DFT results

In2Sc3Mg, thin (110)-oriented layer, ~8 Å thick, outermost In replaced by Tl by LDA -> DOS within ~0.2 eV of E_F 1.401 states/eV per atom
AgCsPSe3 in P2_1/c, #14, neutral Se monovacancy (site 3 of 3), 24-atom supercell by LAK -> calculated maximum bandgap in the neighbourhood of the Fermi energy 2.246 eV, calculated energy of the lowest unoccupied state relative to the highest occupied state 2.246 eV; vs experiment: undoped AgCsPSe3 (P21/c): band gap 2.55 eV (powder, 295 K, diffuse reflectance)
Pb3Sn2HgTe6 in Pm, neutral Sn vacancy (site 1 of 2), 24-atom cell, from the pure elements by r2SCAN (remark: doubtful: it includes the strain energy of another functional's geometry) -> formation energy 0.79 eV
MgK2H3F in Immm, #71 by LDA -> directionally averaged hole effective mass (harmonic mean) 1.500 m₀
(11-20)-oriented Sc2BaS3 surface in P-3m1, #164, slab thickness = 3.8 Å by r2SCAN -> average nearest-neighbor distance ⟨d_NN⟩ 2.582 Å, film thickness measured between the outermost atomic centers 2.616 Å, minimum interatomic distance 2.485 Å
(110)-oriented Al4Co3Mn surface in P4/mmm, #123, slab thickness = 4.0 Å by r2SCAN (remark: doubtful) -> E_vac − E_F 4.57 eV
(10-11)-oriented Al7In6 surface in R-3m, #166, slab thickness = 4.8 Å by HSE06 -> E_vac − E_F 4.25 eV
(11-20)-oriented HgSnS2 surface in P-3m1, #164, slab thickness = 7.3 Å by r2SCAN -> average nearest-neighbor distance ⟨d_NN⟩ 2.633 Å, film thickness measured between the outermost atomic centers 7.122 Å, minimum interatomic distance 2.406 Å
VNb2HfC4 in I4/mmm, #139 by MACE-MPA-0 (machine-learned potential) -> elastic tensor component C44 150.0 GPa, Hill-averaged Poisson ratio 0.241, longitudinal sound velocity v_l (polycrystalline) 7.823 km s⁻¹, S-wave velocity of the polycrystalline material 4.568 km s⁻¹, θ_D from the mean sound velocity 675.6 K
Ir3CuAg2Ni in Cm, #8 by HSE06 -> mean atomic volume 14.1 Å^3/atom
Ga3Sr3Si2SbO14 in P321, #150, Cd at the Ga position, x_Cd = 11.1% by r2SCAN+D4 -> M_tot per cell 1 Bohr magnetons, maximum atom-resolved spin moment 0.218 Bohr magnetons
Pd2AuSn4 in R-3m, (10-11) surface, 3.7 Å film by vdW-DF-cx (remark: doubtful: it includes the strain energy of another functional's geometry) -> surface formation energy 0.89 J m-2
(001)-oriented ScAsSe surface in Pnma, #62, slab thickness = 9.0 Å by HISS -> calculated lowest direct band-gap energy E_dir 1.004 eV
PtPdNi2Si3Ge in Pm by LDA (remark: doubtful: it includes the strain energy of another functional's geometry) -> E_form -0.57 eV/atom
lithium metaplumbate (Li2PbO3) in C2/c, #15, (010) face, slab thickness = 13.9 Å by HSEsol -> calculated VBM–CBM gap 2.58 eV
NiRhYB2C in I-4m2, #119, neutral Rh on the Ni site, pure-element reservoirs, 30-atom supercell by HSE06 (remark: doubtful: it includes the strain energy of another functional's geometry) -> formation energy -0.34 eV